| Compound | Space group | Case | Theory | Calculated lowest direct bandgap [eV] | measured |
|---|---|---|---|---|---|
| Al3InP2Sb2 | Cm | - | DSH | 1.387 | - |
| ZrRuIrAl | F-43m | - | M11 | 4.532 | - |
| AlZn2KS4 | I-42m | - | DSH | 3.699 | - |
| HgYOSe | C2 | - | r2SCAN0 | 3.449 | - |
| V2GaYO8 | I-4 | on the lattice of YScV2O8 | hybrid DFT (HSE06) | 3.251 | - |
| N3Cl | Cmc21 | at 2 GPa | rVV10 | 1.770 | - |
| zinc-blende CdSe | F-43m | -3% uniaxial strain along [111] | hybrid DFT (HSE06) | 1.417 | unstrained CdSe (sphalerite, F-43m): band gap = 1.7 eV (300 K, direct) |
| HfLiNaF6 | P312 | - | hybrid DFT (HSE06) | 10.12 | - |
| MoSSe | Cm | - | HISS+SOC | 1.867 | - |
| ordered GaP0.5As0.5 | R-3m | - | N12-SX | 1.854 | GaP0.5As0.5 (alloy, F-43m): smallest direct gap = 2.04 eV (polycrystal, 1e+17 carriers per cm³, 300 K, electroreflectance) |
| BaHfN2 | I-42d | on the lattice of BaTiN2 | DFT (r2SCAN) | 2.851 | unstrained BaHfN2 (P4/nmm): smallest direct gap = 2.18 eV (298 K, diffuse reflectance) |
| AuCaBaP | F-43m | - | PBEsol+D3 | 0.771 | - |